Computed values

Formula & Symmetry & Case & Method & Remark & Result & measured \\
\hline
CaAsH & P2$_{1}$/m, #11 & - & HSE06 & - & theoretical lowest direct bandgap 1.264 eV & - \\
GeSi$_{2}$ & Imma, #74 & at 4 GPa & LDA & - & theoretical lowest direct bandgap 0.774 eV & - \\
K$_{2}$SiH$_{6}$ & Fm$\bar{3}$m, #225 & - & PBEsol & - & theoretical lowest direct bandgap 2.339 eV & - \\
GaCuSeTe & I2$_{1}$2$_{1}$2$_{1}$, #24 & +2.4% biaxial strain in the (100) plane & r²SCAN+rVV10+SOC & - & theoretical lowest direct bandgap 0.291 eV & GaCuSeTe (I-42d): band gap 1.5 eV (film, optical transmittance and reflectance) \\
Tl3VO4 & Imm2 & -1.5% uniaxial strain along [100] & HSE06 & - & theoretical lowest direct bandgap 3.598 eV & - \\
HgNa$_{2}$Br$_{3}$Cl & Cm, #8 & - & HSE06 & - & theoretical lowest direct bandgap 3.599 eV; harmonic mean of the directional hole effective masses 1.305 m_e & - \\
PbCl4 & C2/c & at 1.5 GPa & DD-r²SCANH & - & theoretical lowest direct bandgap 3.727 eV & - \\
Pb3SnSTeSe2 & Pmm2 & -1% uniaxial strain along [100] & HSE06 & - & theoretical lowest direct bandgap 0.703 eV & - \\
Ta$_{2}$ScLaO$_{8}$ & C2, #5 & -2% biaxial strain in the (100) plane & GW (G0W0 from HSE06) & - & theoretical lowest direct bandgap 6.030 eV & - \\
Li$_{3}$SbS$_{4}$ & I$\bar{4}$2m, #121 & - & r2SCAN & - & theoretical lowest direct bandgap 2.678 eV & - \\
Cu2GeS2Te & Imm2 & -1% uniaxial strain along [010] & HSE12s & - & theoretical lowest direct bandgap 1.484 eV & - \\
Ga$_{4}$SrO$_{7}$ & C2/c, #15 & +1.5% uniaxial strain along [010] & SCAN0 & - & theoretical lowest direct bandgap 5.297 eV & - \\
LiTiPtAl & F-43m & on the lattice of LiTiPtGa & PBE0 & - & theoretical lowest direct bandgap 2.860 eV & - \\
ordered PbS$_{0.6}$Se$_{0.4}$ & Immm, #71 & - & B1WC & - & theoretical lowest direct bandgap 0.757 eV & - \\
InBa$_{2}$PO$_{6}$ & Fm$\bar{3}$m, #225 & - & LAK & - & theoretical lowest direct bandgap 1.127 eV & - \\
RhAgCs$_{2}$Cl$_{6}$ & P$\bar{3}$m1, #164 & - & HSE06 & - & theoretical lowest direct bandgap 2.983 eV; harmonic mean of the directional hole effective masses 2.749 m_e & - \\
NbRb$_{2}$SeCl$_{5}$ & I4mm, #107 & at 4 GPa & LDA & - & theoretical lowest direct bandgap 1.205 eV & - \\
GaAgSe$_{2}$ & P$\bar{4}$m2, #115 & +1.6% uniaxial strain along [110] & GW (G0W0 from r²SCAN) & - & theoretical lowest direct bandgap 0.802 eV & unstrained GaAgSe2 (chalcopyrite, I-42d): band gap 1.83 eV (300 K) \\
AgCaAsO$_{4}$ & I$\bar{4}$, #82 & - & HSE06 & - & theoretical lowest direct bandgap 3.884 eV; harmonic mean of the directional hole effective masses 4.577 m_e & - \\
Y$_{2}$MgGeO$_{6}$ & R$\bar{3}$, #148 & - & PBEsol & - & theoretical lowest direct bandgap 4.910 eV & - \\
alpha-SnS & Pnma, #62 & +2% uniaxial strain along [001], other dimensions held & HSE06 & - & theoretical lowest direct bandgap 1.831 eV & unstrained SnS (orthorhombic layered Pmcn, Pnma): smallest direct gap 1.29 eV (300 K, polarised photoluminescence) \\
In2Al5P3As4 & R3m & - & r2SCAN & - & theoretical lowest direct bandgap 1.970 eV & - \\
GaSb & R$\bar{3}$m, #166 & - & HSE06 & doubtful & theoretical lowest direct bandgap 0.701 eV & GaSb (zincblende, F-43m): band gap 0.75 eV (300 K) \\
WO3 & P4/nmm & - & r2SCAN & - & theoretical lowest direct bandgap 0.943 eV & WO3 (P21/c): smallest direct gap 3.5 eV (direct optical gap, photoelectrochemical) \\
IF$_{5}$ & Cmc2$_{1}$, #36 & - & r²SCAN+D3(BJ) & - & theoretical lowest direct bandgap 5.451 eV & - \\
PbSrSO$_{6}$ & P312, #149 & - & PBEsol & - & theoretical lowest direct bandgap 1.624 eV & - \\
Ga$_{3}$PAs$_{2}$ & P3m1, #156 & - & RS-DDH & - & theoretical lowest direct bandgap 1.381 eV & - \\
Ca$_{3}$N$_{2}$ & P6$_{3}$/mmc, #194 & - & HSE06 & - & theoretical lowest direct bandgap 2.324 eV & Ca3N2 (α, anti-bixbyite, Ia-3): band gap 1.55 eV \\
GaYSe$_{3}$ & P3m1, #156 & on the lattice of YInSe3 & mBEEF & - & theoretical lowest direct bandgap 0.398 eV & - \\
ordered Ga$_{0.5}$In$_{0.5}$As$_{0.5}$P$_{0.25}$Sb$_{0.25}$ & P2, #3 & - & TPSSh & doubtful: the run may have ended in a false, metastable or unconverged electronic or spin state & theoretical lowest direct bandgap 0.154 eV & - \\
ordered BaSe$_{0.5}$Te$_{0.5}$ & R$\bar{3}$m, #166 & - & HSE06 & - & theoretical lowest direct bandgap 2.701 eV & - \\
TaAlSr$_{2}$O$_{6}$ & C2/m, #12 & - & TPSSh & - & theoretical lowest direct bandgap 4.629 eV & - \\